Calculated properties

Calculations on monoclinic Ga₂O₃ with r²SCAN yield an electron effective mass in the lightest direction of 0.26 m₀, a heaviest principal electron mass of 0.27 m₀, an electron effective mass for density of states calculations of 0.26 m₀, an interband spacing to the next-higher band at the electron band edge of 3.38 eV, a smallest splitting between the lowest and next conduction bands near the conduction band minimum of 3.26 eV and a smallest principal effective mass of holes of 2.41 m₀. Experiment gives it an electron mass of 0.28 m_e (beta, monoclinic).
Calculations on wurtzite ZnO (No. 186) with r²SCAN yield an electron effective mass in the lightest direction of 0.20 m₀, a heaviest principal electron mass of 0.21 m₀, an electron effective mass for density of states calculations of 0.20 m₀, an interband spacing to the next-higher band at the electron band edge of 4.65 eV, a smallest splitting between the lowest and next conduction bands near the conduction band minimum of 4.51 eV and a smallest principal effective mass of holes of 1.63 m₀. When it is measured, the electron mass is 0.25 m_e (bare mass, polaron effect removed, cyclotron resonance) and the hole mass is 0.59 m_e (overall value).